First-principles data

| formula | space group | case | method | remark | result | lab value |
|---|---|---|---|---|---|---|
| rock-salt thorium monocarbide | Fm3̄m, No. 225 | - | DFT-PBEsol | - | net magnetization 0.00 Bohr magnetons per atom | - |
| Al₄O₂(BO₄)(BO₃) | Cmc2₁, No. 36 | temperature: 300, bands: hse06, carriers: holes, doping: 19 | strained cells' stresses (r2SCAN) | - | longitudinal modulus M passed to AMSET 334 GPa | - |
| ilmenite-type zinc metagermanate | R3̄, No. 148 | - | hybrid DFT (HSE06) | - | theoretical bandgap 4.42 eV | - |
| Sr₂Pb₂TeBr₆ | Imm2, No. 44 | - | r2SCAN with spin-orbit coupling | - | r²SCAN spin-splitting energy ΔE at the VBM 178 meV; CBM spin splitting (r2SCAN) 178 meV; r²SCAN conduction-band-edge Rashba constant 1.00 eV Å; r2SCAN VBM valley splitting 178 meV | - |
| AgCd | Pnma, No. 62 | - | PET-OMat, Reuss's bound at 300 K (on a structure that the potential relaxed and DFT didn't) | - | MLIP-predicted bulk modulus (Reuss average) at room temperature 66 GPa | - |
| NaLaTi₂O₆ (sodium lanthanum titanate) | R3, No. 146 | - | DFT (r2SCAN) | - | calculated density 5.08 g/cm3; cohesive energy 6.46 eV/atom | - |
| ScB₂C₂ | Pbcn, No. 60 | - | DFT-PBEsol | - | average linear CTE at room temperature from full quasi-harmonic PBEsol calculations 4.7 ppm/°C; degree of compensation of positive thermal expansion by NTE modes at room temperature, calculated with PBEsol 0.0 % | - |
| Cs₂CdTiSe₄ | Fddd, No. 70 | gap: HSE06 | the Bethe-Salpeter equation (on r2SCAN's bands) | - | Eb^BSE (lowest singlet exciton) 1.306 eV; E(first bright exciton) − E(S1) 360 meV; offset above S1 of the lowest singlet exciton that is not optically dark 347 meV; total oscillator strength density of the lowest-lying bright exciton 0.44 per nm³; f_osc (first bright exciton, optimal polarization) 1.3 per nm³; ΔEST 57.8 meV | - |
| NaSbF₆ (sodium hexafluoroantimonate(V)) | P312, No. 149 | - | a learned potential, harmonic, on a structure that the potential relaxed and DFT didn't | - | wavenumber of the lowest-lying q = 0 optical phonon computed with an ML potential (negative for an unstable mode) 80 cm⁻¹; maximum phonon frequency at Γ from a machine-learned interatomic potential (no NAC) 677 cm⁻¹; MLIP-predicted frequency of the softest cell-doubling mode (negative for an unstable mode) 34 cm⁻¹; imaginary soft-mode frequency from an ML potential (most negative value, 0 if none) 0 cm⁻¹; MLIP maximum phonon frequency 723 cm⁻¹; mean phonon frequency ⟨ω⟩ (MLIP) 302 cm⁻¹ | - |
| Cs₂NiP₂ | Cmcm, No. 63 | - | r2SCAN+rVV10 | - | calculated density 4.41 g/cm3; decomposition energy ΔEd (compound minus competing phases) -39 meV per atom; cohesive energy 3.32 eV/atom | - |
| CsBiHgSe3 | Cmcm | - | r2SCAN+rVV10 | - | min ω_opt(Γ) -12 cm⁻¹; highest zone-centre vibrational frequency including the LO shift 187 cm⁻¹ | - |
| KTlSb₂Te₄ | R3̄m, No. 166 | - | r2SCAN+rVV10 | without LO-TO splitting | highest phonon wavenumber at q = 0 (without LO–TO splitting) 162 cm⁻¹ | - |
| CuZnTeI | P3m1, No. 156 | - | DFT-PBE | - | net magnetization 0.00 Bohr magnetons per atom | - |
| CsHF₂ (caesium bifluoride) | Pmn2₁, No. 31 | gap: G0W0 | the Bethe-Salpeter equation (on r2SCAN's bands) | - | Eb^BSE (lowest singlet exciton) 1.762 eV; E(first bright exciton) − E(S1) 80 meV; total oscillator strength density of the lowest-lying bright exciton 0.19 per nm³; ΔEST 160.0 meV | - |
| AsI₃ (arsenic(III) iodide) | P6₃/mmc, No. 194 | - | r2SCAN+D4 | - | net magnetization 0.00 Bohr magnetons per atom | - |
| BaSb₂S₄ | C2/m, No. 12 | - | hybrid DFT (HSE06) | - | theoretical Eg^dir 0.85 eV | - |
| YBrCl4 | P21 | - | r2SCAN+rVV10 | - | volume 25.6 Å³ per atom | - |
| LiSr₂Fe₂N₃ | C2/c, No. 15 | - | r2SCAN, averaged at 300 K | - | avg. mh* 0.95 mₑ | - |
| BaAgBi₃ | I4mm, No. 107 | - | DFT (r2SCAN) | - | volume 33.7 Å³ per atom | - |
| Ag₂PbSeI₂ | R3m, No. 160 | - | DFT (r2SCAN) | - | E_f -0.40 eV/atom | - |
| cubic CsSnBr3 | Pm-3m | - | r2SCAN with spin-orbit coupling | - | CBM spin splitting (r2SCAN) 0.000 meV; r²SCAN spin-splitting energy ΔE at the VBM 0.000 meV; r²SCAN conduction-band-edge Rashba constant 0.00 eV Å; r2SCAN Rashba coefficient αR at the valence band maximum 0.00 eV Å; r2SCAN VBM valley splitting 0.000 meV | - |
| MgIn₂Se₂S₂ | R3̄m, No. 166 | - | r2SCAN+rVV10 | - | theoretical bandgap 1.61 eV | - |
| olivine-type magnesium thioaluminate | - | - | DFT (r2SCAN) | - | volume 19.2 Å³ per atom | volume = 19.10 Å³/atom (diffraction) |
| SiSe₂ (silicon diselenide) | Pna2₁, No. 33 | - | r2SCAN+rVV10 | - | calculated density 4.07 g/cm3; decomposition energy ΔEd (compound minus competing phases) 33 meV per atom; cohesive energy 3.88 eV/atom | SiSe2 (phase not stated): density = 3.665 g/cm³, cohesive energy = 3.61 eV per atom (heats of formation) |